Simulation summary

We ran LDA (VWN) on ordered GeS0.5Te0.5 [Cm] ((100) biaxial strain, ε = +0.5%) and found that its calculated minimum direct band gap is 0.437 eV. When Cu4LiI5 [R-3m] is calculated with HSE06 hybrid DFT, the calculated minimum direct band gap is 1.598 eV. When ordered AlP0.5Sb0.5 [P3m1] (+1.5% [11-20] uniaxial strain) is calculated with HSE06 hybrid DFT, the calculated minimum direct band gap is 0.814 eV. When TiSiO4 [P2/c] is calculated with HSE06 hybrid DFT, the calculated minimum direct band gap is 4.274 eV. We ran PBEsol0 on ZnSiN2 [R3m] and found that its calculated minimum direct band gap is 2.760 eV. When AcBr2I [Cmcm] (+3% uniaxial strain along [010], other dimensions held) is calculated with SCAN, the calculated minimum direct band gap is 3.433 eV. When double perovskite Ba2ScTaO6 [Fm-3m] is calculated with HSE06 hybrid DFT, the calculated minimum direct band gap is 4.687 eV. Experimentally, it has a band gap of 4.66 eV (powder, diffuse reflectance). When TlCdRhI6 [P312] is calculated with r2SCAN meta-GGA, the calculated minimum direct band gap is 1.457 eV. We ran DFT (PBEsol) on chalcopyrite GaAlAs2 [I-42d] and found that its calculated minimum direct band gap is 1.175 eV. We ran vdW-DF3-opt1 on AuSbTe [C2/c] and found that its calculated minimum direct band gap is 0.460 eV. When GaAl4PAs4 [Imm2] (P = 3 GPa) is calculated with r2SCAN meta-GGA, the calculated minimum direct band gap is 1.827 eV. We ran HSE06 hybrid DFT on Be2HgZn3O6 [P3m1] and found that its calculated minimum direct band gap is 1.195 eV and its hole effective mass mh* harmonically averaged over directions is 1.005 m_e. We ran rVV10 on BiSeBr [P6_3mc] ((0001) biaxial strain, ε = +1.5%) and found that its calculated minimum direct band gap is 1.125 eV. As measured, BiSeBr (Pnma) has a smallest direct gap of 1.54 eV (film, room-temperature photoluminescence peak). We ran HSE06 hybrid DFT on Zn5Ga2S8 [I-4m2] and found that its calculated minimum direct band gap is 3.060 eV. When Cd3AsBr3 [Pm] is calculated with AM05, the calculated minimum direct band gap is 0.800 eV. When CdZn2STeSe [C2] is calculated with HSE06 hybrid DFT, the calculated minimum direct band gap is 1.837 eV.